PBE predicts that the (110) face of Ni2MnFe (P4/mmm) (3.7 Å thick) (remark: doubtful) has a net moment of 2.04 μB/atom. In experiments on WO3 (monoclinic, P21/c), the band gap is 2.8 eV. GW (G0W0 from PBE) predicts that WO3 (P4/nmm) has a calculated band gap of 1.12 eV. r2SCAN predicts that a neutral Si vacancy (VSi) in Hf2SnSiO8 (I-4m2) (48-atom host supercell) has a calculated widest gap near the Fermi level of 1.827 eV and a calculated gap between filled and empty levels of 1.185 eV. AM05 gives Na3AgIn2 (Fd-3m) (remark: doubtful: it includes the strain energy of another functional's geometry) an energy of formation of -0.12 eV/atom. PET-OMAD-S (machine-learned potential) gives Pb3Si3N8 (C2) an energy of formation of 0.03 eV/atom. PBEsol predicts that the (001) surface of B11 ZrAg (P4/nmm) (19.6 Å film) has a work function of 4.05 eV. In experiments on Mo0.5W0.5Se2 (monolayer, P63/mmc), the optical gap is 1.65 eV (monolayer, 12 K, photoluminescence). PBE+D3(BJ) gives a substitutional As impurity at the Se site (AsSe) (next to 3 W) in WMoSe4 (P-6m2) (1 in every 16 substituted) a calculated widest gap near the Fermi level of 0.493 eV and a calculated gap between filled and empty levels of 0.000 eV. CHGNet 0.3.0 (machine-learned potential) predicts that the (010) face of Hf2NiCu (Amm2) (8.1 Å thick) has a surface energy of 1.38 J/m2. vdW-DF-cx gives a neutral Te vacancy (VTe) (site 1 of 4) in WMo3Te8 (P-6m2) (vs. pure elements, 36 atoms/cell) (remark: doubtful: it includes the strain energy of another functional's geometry) a defect formation energy of 2.77 eV. PBEsol predicts that the (100) face of HfNiGeSi (Pmn2_1) (3.9 Å thick) has a mean distance to the nearest neighbour of 2.415 Å, a distance between the film's outermost nuclei of 2.505 Å and a shortest distance between two atoms of 2.305 Å. PBEsol predicts that LiBi2 (Cmcm) has a calculated band gap of 0.00 eV. rigid-ion Morse (force field) gives MgAl2O4 spinel (Fd-3m) a highest zone-centre vibration of the computed cell of 942.6 cm⁻¹. HSE06@PBE gives a 2D sheet of 10H-PbI2 (3 layers thick) an ionization energy of 6.70 eV. r2SCAN predicts that LaCu2Sn2 (P4/nmm) (remark: doubtful) has a density of states within about 0.2 eV of the Fermi level of 0.327 states/eV per atom. Experimentally, Mg2Pb (Fm-3m) has a = 6.82 Å (fluorite type (C1)). r2SCAN predicts that Mg2Pb (Fm-3m) has a lattice constant a of 6.820 Å. PBEsol predicts that Cd2HfZrO6 (R3) has a volume of 12.8 Å³/atom. PBE+D3(BJ) gives a neutral S vacancy (VS) (site 4 of 4) in WSSe (Pm) (24-atom host supercell) a mean outward shift of the defect site's first shell of neighbours of -0.050 Å and a largest shift of a host atom of 0.079 Å. PBEsol gives RbCdBr3 (Pm-3m) a volume of 32.6 Å³/atom. PBE+rVV10L predicts that the (001) face of HfSnO4 (P2/c) (7.9 Å thick) (remark: doubtful: it includes the strain energy of another functional's geometry) has a surface energy of 1.37 J/m2. PBEsol predicts that a neutral Ga vacancy (VGa) in GaAs (32-atom host supercell) has a mean outward shift of the defect site's first shell of neighbours of -0.290 Å and a largest shift of a host atom of 0.290 Å. HSE06@PBE gives the (11-20) face of MgZnO2 (R-3m) (9.0 Å thick) an electron affinity of 3.39 eV. In experiments on Hf3Ge2 (P4/mbm), a = 7.06, c = 3.72 Å (U3Si2 type). PBE gives Hf3Ge2 (P4/mbm) a lattice constant a of 7.175 Å, a lattice constant c of 3.701 Å, a density of 11.87 g/cm³, a mean distance to the nearest neighbour of 2.722 Å and a shortest distance between two atoms of 2.661 Å. PET-MAD-S 1.6 (machine-learned potential) predicts that In4As3P (P-43m) has a volume of 27.7 Å³/atom. PBE+D3(BJ) gives a 2D sheet of ScAgBr4 (P2/m) (2 layers thick) an electron affinity of 4.63 eV. PBE gives ZnPt (P213) a calculated band gap of 0.00 eV. PBE predicts that the (100) face of MgCoO2 (Pmn2_1) (8.2 Å thick) (remark: not the ground state) has a largest spin moment on one atom of 2.368 μB. PBEsol gives the (100) face of Ga2Al3P2As3 (Imm2) (5.9 Å thick) a surface energy of 0.88 J/m2. Experiment gives CuI (sphalerite, F-43m) a band gap of 2.95 eV (298 K, direct). HSE06 predicts that CuI (P3m1) has a calculated band gap of 2.94 eV. GFN1-xTB (tight binding) predicts that the neutral Nb self-interstitial (Nb_i) in NbW2MoSe8 (Pmm2) (24-atom host supercell) has a density of states within about 0.4 eV of the Fermi level of 0.521 states/eV per atom. PBE gives a substitutional Ga impurity at the Ir site (GaIr) in IrCuAl4 (I422) (1 in every 4 substituted) a lattice constant a of 6.150 Å, a lattice constant c of 4.960 Å, a mean distance from the doped site to its 10 nearest neighbours of 2.661 Å and a change in volume per atom of 1.453 %. r2SCAN predicts that Cd5SeTe4 (Cm) has a lattice constant a of 7.934 Å, a lattice constant b of 4.581 Å and a lattice constant c of 18.87 Å. r2SCAN gives a 2D sheet of GeSSe (P2/m) (1L) (remark: doubtful: it includes the strain energy of another functional's geometry) an energy of formation of -0.19 eV/atom.